At the DFT (PBEsol) level, tetragonal Ba1 Sb2 in I4_1/amd, No. 141 shows a volume per atom of 32 Å^3/atom. Experiment gives Ba1 Sb2 (P21/m) a volume of 34.73 Å³/atom (293 K, diffraction).

According to MACE-MPA-0 (machine-learned potential), Cr12SnSi3 in Fm-3 has a volume per atom of 12 Å^3/atom.

According to DFT (PBEsol), Ag3Br5 in C2/m has a volume per atom of 27 Å^3/atom.

According to MACE-MPA-0 (machine-learned potential), Cs2ThCl6 in Fm-3m has a volume per atom of 39 Å^3/atom. As measured, Cs2ThCl6 (P-3m1) has a volume of 33.68 Å³/atom (diffraction).

At the r2SCAN meta-GGA level, tetragonal Ca1 Cu4 Mg2 in I4/mcm, No. 140 shows a volume per atom of 17 Å^3/atom.

According to r2SCAN meta-GGA, rhombohedral ordered Sr0.375Ca0.625 in R-3m, No. 166 has a volume per atom of 48 Å^3/atom.

According to DFT (PBEsol), monoclinic Mo3 Nb1 Ta1 W1 in P2_1/m, No. 11 has a volume per atom of 16 Å^3/atom.

According to DFT (PBEsol), tetragonal Br2 Cs1 in I4/mmm, No. 139 has a volume per atom of 43 Å^3/atom.